Calculations on monoclinic Ca₄PBr₅ [#12] with r2SCAN+rVV10 yield a formation energy from the elements of -2.12 eV atom⁻¹.
Calculations on tetragonal sodium tetrahydroborate (NaBH₄) [#137] with r2SCAN yield a formation energy from the elements of -0.38 eV atom⁻¹. Experiment gives NaBH4 (Fm-3m) a formation enthalpy of -45 kcal/mol, or -0.325 eV/atom (298.15 K).
Calculations on rhombohedral CuOsCaH₆ [#160] with r2SCAN yield a formation energy from the elements of -0.13 eV atom⁻¹.
With r2SCAN+D4, we obtain for cubic CdBi₂S₄ [#227] a formation energy from the elements of -0.52 eV atom⁻¹.
Calculations on Y2Zn3Sn [P3m1] with r2SCAN yield a formation energy from the elements of -0.57 eV atom⁻¹.
With r2SCAN, we obtain for cubic SrBaLi₂F₆ [#225] a formation energy from the elements of -3.77 eV atom⁻¹.
With r2SCAN+rVV10, we obtain for tetragonal Au₂La [#139] a formation energy from the elements of -0.81 eV atom⁻¹.
With r2SCAN+rVV10, we obtain for BaHgSn [P63mc] a formation energy from the elements of -0.72 eV atom⁻¹.
With r2SCAN, we obtain for orthorhombic ZnCa₂P₂ [#59] a formation energy from the elements of -1.13 eV atom⁻¹.
With r2SCAN, we obtain for hexagonal Si₅N₇ [#174] a formation energy from the elements of -1.20 eV atom⁻¹.
With r2SCAN, we obtain for LiAlS2 [Pmc21] a formation energy from the elements of -1.46 eV atom⁻¹.
Calculations on BaTlPbH [P3m1] with HSE06 yield a formation energy from the elements of -0.36 eV atom⁻¹.
Calculations on tetragonal Zn₄CuNi₃ [#139] with r2SCAN yield a formation energy from the elements of -0.21 eV atom⁻¹.
Calculations on cubic Pt₂Ac [#227] with r2SCAN yield a formation energy from the elements of -1.08 eV atom⁻¹.
Calculations on orthorhombic AuPtLa [#62] with PBEsol yield a formation energy from the elements of -0.91 eV atom⁻¹.
Calculations on cubic GaSrNaH₆ [#216] with r2SCAN+rVV10 yield a formation energy from the elements of -0.06 eV atom⁻¹.
Calculations on ZrO(OH)2·6H2O [P2/m] with r2SCAN+rVV10 yield a formation energy from the elements of -1.35 eV atom⁻¹.
With r2SCAN+U, we obtain for trigonal MoGa₂O₆ [#150] a formation energy from the elements of -1.97 eV atom⁻¹.
With r2SCAN+rVV10, we obtain for rock-salt calcium sulphide a formation energy from the elements of -2.48 eV atom⁻¹. Experimentally, it has a formation enthalpy of -480 kJ/mol (298 K).
With r2SCAN, we obtain for trigonal Sn₃Tl₄O₈ [#164] a formation energy from the elements of -1.39 eV atom⁻¹.
With r2SCAN+D4, we obtain for trigonal Al₂CF₂ [#164] a formation energy from the elements of -1.90 eV atom⁻¹.
With r2SCAN+rVV10, we obtain for trigonal MgCa₂P₂ [#156] a formation energy from the elements of -1.19 eV atom⁻¹.
With r2SCAN, we obtain for tetragonal ZnHoSbO [#129] a formation energy from the elements of -1.88 eV atom⁻¹.
Calculations on trigonal OsZr₂ [#164] with r2SCAN yield a formation energy from the elements of -0.31 eV atom⁻¹.